{"formula": "Cr3Si-type V3Pt", "case": "+1.6% (001) biaxial strain", "xc": "r2SCAN", "remark": "without LO-TO splitting", "highest zone-center phonon frequency [cm-1]": 269}
{"formula": "tetragonal scheelite bismuth vanadium tetraoxide", "sg": "#88", "xc": "HSE06", "theoretical band gap [eV]": 3.29}
{"formula": "nickel monotelluride (NiTe)", "sg": "#160", "case": "using the PdTe cell parameters", "xc": "r2SCAN", "theoretical band gap [eV]": 0.00}
{"formula": "Sc2CrMn2Fe", "sg": "C2/m", "xc": "rVV10", "remark": "doubtful", "density of states within about 0.2 eV of the Fermi level [states/eV per atom]": 0.960, "spin polarisation near the Fermi level [%]": -29.24, "largest spin moment on one atom [μB]": 2.173}
{"formula": "CuGeAsTe", "sg": "R3m", "xc": "LDA", "elastic Debye temperature [K]": 211.4}
{"formula": "Cs2SrPb2Se4", "sg": "#12", "case": "-1.5% (001) biaxial strain", "xc": "r2SCAN", "energy relative to the unstrained cell [meV/atom]": 2.184, "mean in-plane stress, positive in tension [GPa]": -0.644}
{"formula": "Sb2OSSe", "sg": "#12", "xc": "r²SCAN+D3(BJ)", "lattice constant a [Å]": 11.23, "lattice constant b [Å]": 4.068, "lattice constant c [Å]": 10.28, "density [g/cm³]": 5.396, "mean distance to the nearest neighbour [Å]": 2.308, "β of the conventional cell [°]": 103.7}
{"formula": "Pt3SiGe4", "sg": "#160", "xc": "PET-OMAD-S (machine-learned potential)", "volume [Å³/atom]": 19.2}
{"formula": "anatase TiO2", "sg": "I41/amd", "case": "+0.8% biaxial strain in the (001) plane", "xc": "HSE06", "theoretical band gap [eV]": 3.48, "measured": "unstrained TiO2 (anatase, I41/amd): band gap 3.2 eV"}
{"formula": "Ca2FeO3", "sg": "#164", "xc": "r2SCAN", "volume [Å³/atom]": 12.3}
{"formula": "Zr2ZnN", "sg": "P63/mmc", "xc": "PBEsol", "volume [Å³/atom]": 15.9}
{"formula": "Pd2CuAl3", "sg": "#164", "xc": "EAM (force field)", "lowest optical phonon at the zone centre (negative if imaginary) [cm⁻¹]": 43.63}
{"formula": "Ag2AsS3", "sg": "Imm2", "case": "-3% biaxial strain in the (100) plane", "xc": "LDA", "volume [Å³/atom]": 20.0}
{"formula": "Zn9Al2Ga", "sg": "P-1", "xc": "PET-OMat-S (machine-learned potential)", "transverse speed of sound in a polycrystal [km/s]": 1.675, "elastic Debye temperature [K]": 223.7}
{"formula": "LaBi4AgS8", "sg": "#160", "case": "using the LaIn4AgS8 cell parameters", "xc": "PET-OMat-S (machine-learned potential)", "remark": "without LO-TO splitting", "highest zone-center phonon frequency [cm-1]": 357}
{"formula": "CdHgZn4Se2Te4", "sg": "#3", "xc": "PET-OMat-S (machine-learned potential)", "formation energy [eV/atom]": -0.34}
{"formula": "KCuCl2", "sg": "I-42d", "case": "-1.5% biaxial strain in the (001) plane", "xc": "r2SCAN", "volume [Å³/atom]": 23.9}
{"formula": "TiAs2S6", "sg": "#146", "case": "+1.5% equibiaxial strain in (0001), other strain components zero", "xc": "r²SCANh+SOC", "theoretical band gap [eV]": 2.16}
{"formula": "ZrCoNi4", "sg": "F-43m", "case": "at 2.5 GPa", "xc": "HSE06", "theoretical band gap [eV]": 0.00}
{"formula": "Ba2ZnO3", "sg": "#62", "xc": "PBEsol", "transverse speed of sound in a polycrystal [km/s]": 2.451, "elastic Debye temperature [K]": 318.6}
{"formula": "Zr4NiGa", "sg": "#97", "xc": "r2SCAN", "formation energy [eV/atom]": -0.39}
{"formula": "Fe2MnPd", "sg": "Cmmm", "xc": "HSE06", "remark": "not the ground state", "theoretical band gap [eV]": 0.00}
{"formula": "Zr2N2Te", "sg": "#194", "case": "+1% (0001) biaxial strain", "xc": "PET-MAD-S 1.6 (machine-learned potential)", "remark": "without LO-TO splitting", "highest zone-center phonon frequency [cm-1]": 618}
{"formula": "WMo2Ru5", "sg": "#42", "xc": "HSE06", "formation energy [eV/atom]": -0.04}